formula, space group, method, remark, net magnetization [μB/atom], experiment
Cs3NaPb4, No. 63, r²SCAN, -, 0.0, -
Cu2HgSiSe4, Pmn21, r²SCAN, -, 0.0, -
CaBeSiO4, Cc, GGA-PBE, -, 0.0, -
LuIn7, P4/mmm, r²SCAN, -, 0.0, -
Ca2Co3O8, No. 2, r2SCAN+U+rVV10, the magnetic order is undecided, 0.1, -
full-Heusler Co2TiSn, -, GGA-PBE, -, 0.5, saturation moment per atom 0.5275 μB
ScAsO4, No. 63, r²SCAN, -, 0.0, -
LiMn2P2, No. 115, r²SCAN, -, 0.0, -
manganite (MnO(OH)), -, r2SCAN+U, -, 0.0, -
AuCN, P6mm, r2SCAN+rVV10, -, 0.0, -
LiBaInAs2, No. 119, HSEsol, -, 0.0, -
K6MgBi3, No. 194, GGA-PBEsol, -, 0.0, -
La2Pt3, No. 127, r²SCAN, -, 0.0, -
BaCu3O4, Cmmm, r2SCAN+rVV10, -, 0.0, -
CsTiO(PO4), No. 147, r²SCAN, -, 0.0, -
ferroelectric RbH2PO4, No. 43, HSE, -, 0.0, -
K2FeIO6, R-3m, r2SCAN+U, -, 0.0, -
Sc5OsPb3, No. 193, r²SCAN, -, 0.0, -
Fe3Co4Ga, Im-3m, r²SCAN, -, 1.9, -
Cs2CrTe2, No. 132, r²SCAN, the magnetic order is undecided, 0.8, -
SrRh3Pb2, P6/mmm, r²SCAN, -, 0.0, -
NiSc7I12, No. 148, r2SCAN+rVV10, the magnetic order is undecided, 0.0, -
Lu2AgCuSe4, No. 10, r2SCAN+rVV10, -, 0.0, -
Rb4CuSi2O7, No. 2, r²SCAN, -, 0.0, -